DFT results

Task: estimate the PBEsol result for the (001) surface of FrVTe2 [C2/c] (8.5 Å film).
Answer: net moment 0.50 μB/atom

Task: estimate the r2SCAN result for FeO4V [Imma, #74].
Answer: computed widest gap near the Fermi level 1.094 eV and computed gap between filled and empty levels 1.094 eV
In experiments on FeO4V (phase I, P-1), the band gap is 2.1 eV.

Q: What does r2SCAN give for Sc2SeSi(110) [Cmcm, #63] (slab thickness = 7.6 Å)?
A: The surface energy is 1.56 J/m2.

Q: What does r2SCAN give for the Re_Zr defect in reidite (O4SiZr) [I4_1/a, #88] (site fraction 1/8)?
A: The lattice constant a is 4.734 Å, the lattice constant c is 10.45 Å, the mean distance from the doped site to its 8 nearest neighbours is 2.169 Å and the change in volume per atom is -1.034 %.

Q: What does HSE06 give for WC-type HfS [P-6m2, #187]?
A: The computed band gap is 0.00 eV.

Q: What does r2SCAN give for Mn substituting for Sb in LaYSbTe [R3m] (1 in 7)?
A: The substitution energy is 5.01 eV.

Q: What does SG4 give for the (100) surface of Mg5S4Se [I4/mmm] (7.4 Å film)?
A: The surface energy is 0.90 J/m2.

Q: What does PBEsol give for the V_Au^{0} defect (next to 1 In and 8 Mg) in Au2InMg3 [Pmc2_1, #26] (24-atom supercell, elemental reference states)?
A: The defect formation energy is 1.70 eV.

Task: estimate the HSE06 result for Co2GeMn2Si [P-6m2, #187].
Answer: computed band gap 0.00 eV

Task: estimate the HISS result for CaCu4Ni2 [I4/mmm, #139].
Answer: computed band gap 0.00 eV

Q: What does r2SCAN give for Ce substituting for Hf in monoclinic HfO2 [P21/c] (1 in 8) (remark: doubtful: two programs disagree under PBEsol)?
A: The substitution energy is 1.11 eV.

Task: estimate the PBEsol result for In2Ga4PAs5 [P3m1].
Answer: shear modulus (Hill average) 35.34 GPa, Young's modulus (Hill average) 89.53 GPa, elastic constant C11 114.3 GPa, elastic constant C12 44.24 GPa and elastic constant C13 30.21 GPa

Task: estimate the MACE-MPA-0 (machine-learned potential) result for HfSe6Ti2 [P-31c, #163] (remark: doubtful: it includes the strain energy of another functional's geometry).
Answer: energy of formation -1.18 eV/atom

Task: estimate the HSEsol result for Co6NbTa6(10-11) [R-3m, #166] (slab thickness = 8.4 Å) (remark: doubtful: it includes the strain energy of another functional's geometry).
Answer: surface energy 3.48 J/m2

Q: What does HSE06 give for HfZn3Zr2(110) [P4/mmm, #123] (slab thickness = 4.6 Å)?
A: The computed band gap is 0.00 eV.

Q: What does vdW-DF2 give for the As_N defect in Ba4BrFN2 [R-3m, #166] (site fraction 1/8) (remark: doubtful: it includes the strain energy of another functional's geometry)?
A: The substitution energy is -0.07 eV.

Task: estimate the r2SCAN result for Co5NiRh2 [Cm, #8].
Answer: net moment 1.45 μB/atom

Q: What does r2SCAN give for AuCu2Zn(100) [I-4m2, #119] (slab thickness = 9.4 Å)?
A: The work function is 4.53 eV.

Q: What does HSE06+D3 give for Hf2SSe3 [Pmn2_1, #31]?
A: The computed smallest direct gap is 1.353 eV and the hole mass (harmonic mean over directions) is 0.293 m_e.
In the lab, Hf2SSe3 (alloy, P-3m1) shows a band gap of 1.35 eV (300 K, optical absorption edge).

Q: What does HSE06 give for a (001) thin film of IrRh2 (with a thickness of about 11 Å)?
A: The computed band gap is 0.00 eV.

Q: What does PBEsol give for Pd2SbSr [Pmmn, #59]?
A: The volume is 23.0 Å³/atom.

Q: What does r2SCAN+SOC give for IrPtSi2Zr2 [Pmn2_1, #31]?
A: The density of states within about 0.4 eV of the Fermi level is 0.456 states/eV per atom.

Q: What does PBEsol give for Cu2Se4SnTl2 [Fmm2, #42]?
A: The volume is 23.7 Å³/atom.

Q: What does r2SCAN give for Zn substituting for Ga in TiMo2GaC2 [P63/mmc] (1 in 8)?
A: The density of states within about 0.4 eV of the Fermi level is 0.401 states/eV per atom.

Q: What does SevenNet-l3i5 (machine-learned potential) give for In2O9Y4 [Cm, #8]?
A: The volume is 13.8 Å³/atom.

Q: What does PBEsol give for Ni2Pt2Rh [C2/m, #12]?
A: The net moment is 0.40 μB/atom.

Q: What does r2SCAN+D3(BJ) give for the S_Se defect (site 2 of 4) in BiSb3Se4Te2 [Cm, #8] (site fraction 1/12)?
A: The substitution energy is 0.05 eV.

Q: What does TASK give for Ge3Ni2O8 [C2/m, #12]?
A: The net moment is 0.31 μB/atom.

Task: estimate the r2SCAN result for Mg5MnPt6(001) [Immm, #71] (slab thickness = 6.2 Å) (remark: doubtful).
Answer: density of states within about 0.2 eV of the Fermi level 0.438 states/eV per atom

Task: estimate the r2SCAN+D3(BJ) result for BrHOSr(010) [C2/m, #12] (slab thickness = 8.5 Å).
Answer: ionization energy 6.11 eV

Task: estimate the PET-MAD-S 1.6+D3(BJ) (machine-learned potential) result for CdCu4S4Se4Si2Zn [P1, #1].
Answer: volume 19.7 Å³/atom

Task: estimate the r2SCAN result for the V_Ti^{0} defect in Al2Cu3Ti [P6_3/mmc, #194] (48-atom supercell, elemental reference states).
Answer: defect formation energy 2.52 eV